KZn2BO3Br2 (space group R32) by HSE06 => calculated largest spacing between adjacent energy levels near the Fermi level 5.139 eV, calculated occupied-unoccupied gap 5.139 eV; vs experimental value: optical gap 6.01 eV (UV absorption edge)
Li4TeO5 (space group P-1), Mg_Li (site 2 of 5), site fraction 1/16 by rev-vdW-DF2 => calculated largest spacing between adjacent energy levels near the Fermi level 2.441 eV, calculated occupied-unoccupied gap 0.000 eV
Mo2SSe2Te (space group P3m1), Va_Te^{0}, cell size N_atoms = 24 by GW (G0W0@r²SCAN) => calculated largest spacing between adjacent energy levels near the Fermi level 0.765 eV, calculated occupied-unoccupied gap 0.765 eV
magnesium orthovanadate (Mg3V2O8) (space group R-3m), P_O (3-fold site), site fraction 1/32 by PBEsol (remark: doubtful) => calculated largest spacing between adjacent energy levels near the Fermi level 1.147 eV; vs experimental value: undoped Mg3V2O8 (Cmce): optical gap 3.85 eV (fundamental absorption boundary, optical absorption)
OsRuP4 (space group P2/m), Co_Ru, site fraction 1/8 by r²SCAN+rVV10 => calculated largest spacing between adjacent energy levels near the Fermi level 0.429 eV, calculated occupied-unoccupied gap 0.429 eV
platinum(II) sulfide (PtS) (space group P42/m), B_Pt (site 1 of 3), site fraction 1/16 by HSE06 => calculated largest spacing between adjacent energy levels near the Fermi level 0.510 eV, calculated occupied-unoccupied gap 0.398 eV, cell spin magnetic moment 1 μ_B, maximum atom-resolved spin moment 0.411 μ_B; vs experimental value: undoped PtS (P42/mmc): band gap 0.64 eV (thermal gap)
In2Ga2PAs3 (space group C2), Te substituting for As (site 1 of 2), 1 in 12 by HSE06 (remark: doubtful: the k-mesh, or the interpolation on it, may be too coarse) => calculated largest spacing between adjacent energy levels near the Fermi level 0.830 eV
MgGa2Se2Te2 (space group P1), Ca_Mg, site fraction 1/5 by HSE06 => calculated largest spacing between adjacent energy levels near the Fermi level 2.455 eV, calculated occupied-unoccupied gap 2.455 eV
calcium molybdate (CaMoO4) (space group C2/m), Bi_Ca (site 1 of 2), site fraction 1/4 by vdW-DF-cx => calculated largest spacing between adjacent energy levels near the Fermi level 2.588 eV, calculated occupied-unoccupied gap 0.518 eV; vs experimental value: undoped CaMoO4 (tetragonal scheelite, I41/a): band gap 4.5 eV (single crystal, optical absorption)
Ga4Al4Se7S (space group P3m1), neutral Se-on-Ga antisite (site 1 of 4), 48-atom cell by HSE06+D3(BJ) => calculated largest spacing between adjacent energy levels near the Fermi level 0.799 eV, calculated occupied-unoccupied gap 0.000 eV
CsSc3Cu2Te6 (space group C2/m), Va_Sc^{0} (6-fold site), cell size N_atoms = 36 by r²SCAN+D3(BJ)-ATM => calculated largest spacing between adjacent energy levels near the Fermi level 0.464 eV, calculated occupied-unoccupied gap 0.000 eV
Sc6AlN7 (space group R-3m) by PBE0 => calculated largest spacing between adjacent energy levels near the Fermi level 1.732 eV, calculated occupied-unoccupied gap 1.732 eV